Simulation summary

tetragonal TiIn3 (I4/mmm) | PBEsol+DMFT | largest lasting moment of a d shell in the paramagnet 0.247 μB | largest instantaneous moment of a d shell 1.723 μB | mass enhancement of the quasiparticles 1.230
orthorhombic LiSb3O4Cl2 (Amm2), biaxially strained by +1% in the (100) plane | HSE06 | computed band gap 2.9 eV
orthorhombic Cs2PtS2 (Immm) | PBEsol | computed band gap 1.1 eV
triclinic Hg3As2Cl2 (P-1) | HSE06+D3 | computed band gap 1.4 eV
rhombohedral indium sulfide (R-3c) | r2SCAN | lattice constant a 6.601 Å | lattice constant c 17.73 Å | density 4.852 g/cm³ | mean distance to the nearest neighbour 2.569 Å [lab value: a = 6.561, c = 17.57 Å (diffraction); In2S3 (β, I41/amd): density = 4.613 g/cm³ (single crystal)]
cubic MgNi3S4 (P-43m) | PBEsol+DMFT | largest lasting moment of a d shell in the paramagnet 0.202 μB | largest instantaneous moment of a d shell 1.108 μB | mass enhancement of the quasiparticles 1.503
Cd3HgSTe3 (P3m1) | r2SCAN+D4+SOC | formation energy -0.5 eV/atom
tetragonal AuInAg2 (P4/mmm) | r2SCAN (remark: doubtful) | mean Fermi velocity 10.12 10⁵ m/s
orthorhombic Sc4InN5 (Immm) | PET-OMAD-S (machine-learned potential) | formation energy -1.6 eV/atom
KC (Immm) | r2SCAN | volume 26 Å³/atom [lab value: KC (C2/m): volume = 32.07 Å³/atom (diffraction)]
quaternary Heusler CrFeCoGe (F-43m) | PBEsol | volume 11 Å³/atom
B2 MnPd (Pm-3m), biaxially strained by +2% in the (110) plane | HISS (remark: not the ground state; doubtful) | energy relative to the unstrained cell 2.064 meV/atom
triclinic Rb2InBiIBr5 (P1) | r2SCAN | hole mass (harmonic mean over directions) 0.241 m_e | shear modulus (Hill average) 4.16 GPa | Young's modulus (Hill average) 11.31 GPa | Poisson's ratio (Hill average) 0.360 | longitudinal speed of sound in a polycrystal 2.156 km/s
Sc2CuIn (P4/mmm), at 1 GPa | PET-OMAD-S (machine-learned potential) | lowest optical phonon at the zone centre (negative if imaginary) 108.4 cm⁻¹
rhombohedral Li2HfI6 (R-3) | r2SCAN+rVV10+SOC | volume 34 Å³/atom
TaW2Ti (C2/m) | r2SCAN+rVV10+SOC | formation energy 0.0 eV/atom